{"formula": "CoAl2O4", "sg": "Fd-3m", "case": "+3.6% biaxial strain in the (001) plane, other dimensions held", "xc": "DFT-PBEsol", "maximum atom-resolved spin moment [μ_B]": 2.363, "strain energy Es [meV atom⁻¹]": 31.72, "average in-plane stress (tensile positive) [GPa]": 13.86, "lab value": "unstrained CoAl2O4 (spinel, Fd-3m): ordered moment 2.4 μB (powder, for Co, 1.6 K, zero-field 59Co NMR with measured hyperfine coupling)"}
{"formula": "Sr₂HfRuO₆", "sg": "I4/m", "xc": "DFT-PBEsol", "remark": "doubtful", "maximum atom-resolved spin moment [μ_B]": 1.053}
{"formula": "In4GaSb2As3", "sg": "R3m", "xc": "PET-MAD-S 1.6 (machine-learned potential)", "softest optical mode frequency at q = 0 (negative if unstable) [cm-1]": 28.40}
{"formula": "LiNbO3", "sg": "Cc", "case": "at 12 GPa", "xc": "DFT-PBEsol", "length of lattice vector a [Å]": 8.623, "b [Å]": 4.978, "c-axis length [Å]": 5.336, "density [g/cm^3]": 5.089, "average distance from each atom to its closest neighbor [Å]": 1.886, "lab value": "LiNbO3 (R3c) at ambient pressure: density 4.6 g/cm³"}